First-principles data

A sheet of orthorhombic GeS in Pnma (1 layer) was studied in rev-vdW-DF2 (remark: doubtful), where its unit-cell parameter b equals 4.320 Å.

The point defect Zn_Cu in KCuZrS3 in Cmcm (1 in 6) was studied in DFT (PBE) (remark: doubtful), where its unit-cell parameter b equals 14.38 Å.

Within DFT (PBE), the point defect Au_Pt in Na2Pt in Cmcm (under +1.5% of biaxial strain in the (10-10) plane, 1 in 8) (remark: doubtful) is found to have a unit-cell parameter b of 8.566 Å.

The point defect Cd_Cu in LiCuBr2 in Pmn21 (25% Cd) was studied in DFT (PBEsol) (remark: doubtful), where its unit-cell parameter b equals 6.982 Å and its relative change in volume per atom equals 4.718 %.

Within rev-vdW-DF2, Sb substituting for Sn (3-fold site) in Sn2SiS4 in P21/c (1 in 8) is found to have a unit-cell parameter b of 8.249 Å, a length of lattice vector c of 11.22 Å and a ⟨dNN⟩ (dopant site, 3-fold coordination) of 2.699 Å.

Within DFT (r2SCAN), Mg3ZnTe2Se2 in Cmmm (remark: doubtful) is found to have a unit-cell parameter b of 11.58 Å.

WO3 in P21/c was studied in DFT (PBEsol) (remark: doubtful), where its unit-cell parameter b equals 5.297 Å.

Within DFT (PBEsol), tavorite-type FeSO4F in C2/c (remark: not the ground state; doubtful) is found to have a unit-cell parameter b of 7.159 Å. Experimentally, it has a = 7.365, b = 7.09, c = 7.368 Å (2 K, neutron powder diffraction, on the paper's own axes).

LiO4Cl in Cmcm was studied in DFT (PBE) (remark: doubtful), where its unit-cell parameter b equals 7.453 Å and its length of lattice vector c equals 6.357 Å.